Crystal	Space group	System	Theory	Result	experimental value
InAl2P2As	Cm	-	DFT (PBEsol)	longitudinal speed of sound in a polycrystal 5.846 km/s; transverse speed of sound in a polycrystal 3.233 km/s; elastic Debye temperature 378.4 K	-
solid hydrogen peroxide (HO)	-	ε_biax = +0.8% in the (110) plane	r²SCAN+D3(BJ)	volume 7.5 Å³ per atom	unstrained HO (P41212): volume = 8.24 Å³/atom (diffraction)